Computed values

| Crystal | Symmetry | System | Method | Result | lab value |
|---|---|---|---|---|---|
| ScAl2 | P63/mmc | - | DFT (r2SCAN) | net magnetic moment μ 0.00 μ_B/atom | - |
| MnO(OH) | Cc | - | r2SCAN+U+rVV10 | mean atomic volume 9.2 Å³/atom | MnO(OH) (Pnma): volume 8.72 Å³/atom (diffraction) |
| Lu3Zn2P3S2 | R3m | no spin | r2SCAN+rVV10 | E_f -1.45 eV atom⁻¹ | - |
| LiPtIn4 | I422 | - | DFT-PBE | E_f -0.30 eV atom⁻¹ | - |